Computed values

anti-Ruddlesden-Popper Sr4Sb2O (space group I4/mmm), +4.5% shear strain between [100] and [001]
functional: DFT (PBEsol)
lowest optical phonon at the zone centre (negative if imaginary): -40.80 cm⁻¹

rock salt FNa (space group Fm-3m)
functional: DFT-LDA
shear modulus (Hill average): 37.08 GPa
Young's modulus (Hill average): 92.63 GPa
elastic constant C11: 135.1 GPa
elastic constant C12: 24.76 GPa
elastic constant C44: 28.29 GPa
lab value: shear modulus 31 GPa (cubic, polycrystal, 293 K), Young's modulus 77 GPa (cubic, 293 K, polycrystal average from single-crystal data), C11 97 GPa, C12 23.8 GPa, C44 27.94 GPa (single crystal, 300 K)

Cd3Mg2SeTe4 (space group R3m)
functional: DFT (PBE)
calculated smallest direct gap: 0.605 eV

quartz-type GeO2
functional: rSCAN
calculated smallest direct gap: 4.132 eV
lab value: band gap 6.6 eV (hexagonal, quartz type)

N5NbTa4 (space group Amm2), ε_biax = -3% in the (001) plane
functional: CHGNet 0.3.0 (machine-learned potential)
volume: 10.8 Å³ per atom

wurtzite InN (space group P63mc), ε_biax = +1% in the (0001) plane
functional: PBE0
calculated band gap: 1.37 eV
lab value: unstrained InN (P63mc): band gap 0.7 eV (approximate)

CdHgMgSe3 (space group P3m1)
functional: r2SCAN+SOC
volume: 28.1 Å³ per atom

Ca3SiO (space group Pm-3m)
functional: MS2
volume: 20.8 Å³ per atom
lab value: Ca3SiO (Pnma): volume 20.98 Å³/atom (diffraction)

AgAlCu (space group P3m1), shear strain of +4.5% between the [1-100] and [11-20] directions
functional: DFT-LDA
mean Fermi velocity: 9.317 10⁵ m/s

Sr5Zr3Si8 (space group C2)
functional: SCAN
remark: doubtful: it includes the strain energy of another functional's geometry
energy of formation: -0.41 eV per atom

orthorhombic InS
functional: GW (G0W0@PBE)
calculated smallest direct gap: 2.214 eV
lab value: smallest direct gap 2.58 eV (orthorhombic, single crystal, 10 K, optical absorption)

MoO4W (space group P-6m2), uniaxial strain ε = +1% along [1-100]
functional: PBE+D3(BJ)
energy relative to the unstrained cell: 1.488 meV/atom
uniaxial stress, positive in tension: 4.331 GPa

AlSb2Sc (space group P3m1), at 4 gigapascals
functional: HSEsol
calculated band gap: 1.48 eV

Nb4P5Ta (space group P-6m2), ε_biax = +1% in the (0001) plane
functional: PET-MAD-S 1.6 (machine-learned potential)
volume: 16.1 Å³ per atom

S5Se3Sn4 (space group Cm), at 4 gigapascals
functional: PBE+D3(BJ)
longest distance from Se to its first shell of neighbours: 2.681 Å
change in volume: -9.027 %

ZnSiO3 (space group C2/m)
functional: DFT (PBE)
calculated band gap: 2.65 eV